{"compound": "BiTeBr", "space_group": "P3m1, #156", "measured": "band gap 0.47 eV (295 K, indirect, absorption edge)", "method": "r²SCAN", "theoretical electronic band gap [eV]": 1.6}
{"compound": "La3CI5", "space_group": "P-1, #2", "method": "HSE", "theoretical electronic band gap [eV]": 0.6}
{"compound": "AgSiAsS4", "space_group": "P21, #4", "method": "HSE", "theoretical electronic band gap [eV]": 2.9}
{"compound": "KSbS2", "space_group": "C2/c", "measured": "band gap 1.67 eV (polycrystal, 300 K, database entry flagged as not calculated)", "method": "DD-r2SCANH with spin-orbit coupling", "theoretical electronic band gap [eV]": 2.8}
{"compound": "LiNiF3", "space_group": "R3c", "method": "r2SCAN+U", "theoretical electronic band gap [eV]": 5.2}
{"compound": "LaRbS2", "space_group": "R-3m, #166", "measured": "LaRbS2 (R-3m): band gap 3.84 eV (doped, band edge in photoluminescence excitation)", "method": "GGA-PBE", "theoretical electronic band gap [eV]": 2.7}
{"compound": "minium (Pb3O4)", "measured": "band gap 2.14 eV (red lead)", "method": "an optimally tuned hybrid with spin-orbit coupling", "theoretical electronic band gap [eV]": 2.4}
{"compound": "AcNa3O3", "space_group": "Pm-3m, #221", "method": "DD-r2SCANH with spin-orbit coupling", "theoretical electronic band gap [eV]": 2.5}
{"compound": "LuGdN2", "space_group": "R-3m, #166", "method": "GGA-PBE", "theoretical electronic band gap [eV]": 0.0}
{"compound": "CaBr2O6", "space_group": "Fdd2, #43", "method": "HSE", "theoretical electronic band gap [eV]": 6.0}
{"compound": "Bi2Au2AgNa3", "space_group": "C2/m, #12", "method": "HSE", "theoretical electronic band gap [eV]": 0.0}
{"compound": "Cu2Bi2Ba4O9", "space_group": "Pmmm, #47", "method": "r²SCAN", "theoretical electronic band gap [eV]": 0.0}
{"compound": "AgAsSe2", "space_group": "Cc, #9", "measured": "AgAsSe2 (rocksalt (B1), Fm-3m): band gap 0.9 eV", "method": "HSE", "theoretical electronic band gap [eV]": 0.6}
{"compound": "Cs3BO3", "space_group": "P63/m, #176", "method": "GGA-PBE", "theoretical electronic band gap [eV]": 0.8}
{"compound": "ScAg4", "space_group": "I4/m", "method": "r²SCAN", "theoretical electronic band gap [eV]": 0.0}
{"compound": "FeNbCl6", "space_group": "P-1", "method": "r2SCAN+U+rVV10", "theoretical electronic band gap [eV]": 0.1}
{"compound": "TlLuS2", "space_group": "P63/mmc", "method": "HSE", "theoretical electronic band gap [eV]": 1.8}
{"compound": "AlK2RbF6", "space_group": "Fm-3m, #225", "method": "HSE", "theoretical electronic band gap [eV]": 8.2}
{"compound": "Cd2RaAs2", "space_group": "P-3m1, #164", "method": "HSE", "theoretical electronic band gap [eV]": 0.7}
{"compound": "half-Heusler ZnLiAs", "space_group": "F-43m, #216", "measured": "band gap 1.5 eV (direct)", "method": "DD-r2SCANH with spin-orbit coupling", "theoretical electronic band gap [eV]": 1.5}
{"compound": "Ta2TlCsS6", "space_group": "Cm, #8", "method": "HSE", "theoretical electronic band gap [eV]": 1.8}
{"compound": "GaKCs2As2", "space_group": "Ibam, #72", "method": "HSE", "theoretical electronic band gap [eV]": 1.4}
{"compound": "RbF3", "space_group": "R-3m", "method": "B3LYP", "theoretical electronic band gap [eV]": 4.8}
{"compound": "NdPrN2", "space_group": "R-3m, #166", "method": "HSE", "remark": "4f levels left out", "theoretical electronic band gap [eV]": 0.5}